Simulation summary

| Formula | Space group | System | Method | Remark | Calculated electronic band gap [eV] | experiment |
|---|---|---|---|---|---|---|
| Au3Ag | I4/mmm | - | mBEEF | - | 0.00 | - |
| YbPb3 | - | (111)-cut slab, about 8 Å thick, with Pd for the outermost Pb | DFT (r2SCAN) | - | 0.00 | - |
| OsTlO3 | R-3 | (11-20) surface, 10.9 Å film | DFT (r2SCAN) | doubtful: the gap is so narrow that the bands may be crossed or inverted | 0.03 | - |
| Mn4FePtNi4 | - | (110)-cut slab, about 9 Å thick (on the ordered crystal's own axes) | HISS | - | 0.00 | - |
| monoclinic K5AuCl4(010) surface | No. 12 | 4.4 Å film | hybrid DFT (HSE06) | - | 4.02 | - |
| CoPdNi2 | I-4m2 | (100) surface, 7.1 Å film | PBEsol+DMFT | - | 0.00 | - |
| trigonal SrZnO2(10-10) surface | No. 152 | 6.5 Å film | hybrid DFT (HSE06) | - | 3.35 | SrZnO2 (Pnma): band gap = 3.95 eV (nanostructure, optical absorption edge) |
| tetragonal LiSr4TaNb2O12 | No. 139 | - | DFT (r2SCAN) | - | 2.88 | - |
| tetragonal MnGaGe(001) surface | No. 139 | 11.5 Å film | HSE12s | - | 0.00 | - |
| monoclinic Ta2Se3(010) surface | No. 11 | 10.1 Å film | HSE12 | - | 0.69 | - |
| BaCa2Mg2In2 | R-3m | - | hybrid DFT (HSE06) | - | 0.00 | - |
| orthorhombic ZrPtSi2(001) surface | No. 63 | 7.8 Å film | DFT (r2SCAN) | - | 0.00 | - |
| monoclinic TaMoSe4 | No. 8 | 2D sheet, 1 layer | r²SCAN+D3(BJ) | - | 0.32 | - |
| cubic MgRuCoSi(110) surface | No. 216 | 6.2 Å film | HISS | - | 0.00 | - |
| hexagonal Sr2Zn2GeSn(11-20) surface | No. 187 | 4.5 Å film | DFT (r2SCAN) | - | 0.53 | - |
| monoclinic Sr2GeNAs | No. 11 | - | hybrid DFT (HSE06) | - | 0.58 | - |
| VNi4Si3 | P4/mmm | - | PBEsol+DMFT | - | 0.00 | - |
| tetragonal ThNiSi(110) surface | No. 109 | 4.3 Å film | DFT (r2SCAN) | doubtful: the gap is so narrow that the bands may be crossed or inverted | 0.04 | - |
| triclinic Ag3AuAl4S2Te6 | No. 1 | - | hybrid DFT (HSE06) | - | 1.77 | - |
| Mg2Cd3Te5 | I-4m2 | (100) surface, 6.9 Å film | PBEsol+D3(BJ) | - | 1.85 | Cd0.6Mg0.4Te (alloy, F-43m): band gap = 2.35 eV (film, 5 K) |
| rhombohedral LaCuS2 | No. 166 | - | hybrid DFT (HSE06) | - | 3.35 | - |
| Mg2Mo4NiRh5 | I4/mmm | - | DFT (PBEsol) | - | 0.00 | - |
| Mg3ZnGe2O8 | R-3m | - | GAM | - | 2.79 | - |
| rhombohedral Ca4Au2Ge(10-11) surface | No. 166 | 8.6 Å film | MGGAC | - | 0.00 | - |
| orthorhombic Ti3NbSi2 | No. 42 | - | hybrid DFT (HSE06) | - | 0.00 | - |
| In2AlAs2Sb | Cm | (010) surface, 10.8 Å film | hybrid DFT (HSE06) | - | 1.36 | - |
| orthorhombic Mg3WN3(001) surface | No. 63 | 4.4 Å film | hybrid DFT (HSE06) | - | 0.58 | - |
| tetragonal BaRhGe3(100) surface | No. 107 | 11.3 Å film | DFT (PBEsol) | - | 0.00 | - |
| cubic Ta2MoFe | No. 225 | - | hybrid DFT (HSE06) | - | 0.00 | - |
| rhombohedral Ta2Nb5Co6 | No. 166 | - | SG4 | - | 0.00 | - |
| TiCoNiCu | P4mm | (110) surface, 6.3 Å film | PBEsol+SOC | - | 0.00 | - |
| orthorhombic Ca2PF | No. 59 | - | hybrid DFT (HSE06) | - | 1.94 | - |